When alpha-Sr3(PO4)2 (space group R-3m) is calculated with PBEsol ΔSCF, scaled to measurement, the estimated E_abs (Ce³⁺, lowest 4f→5d) is 4.38 eV.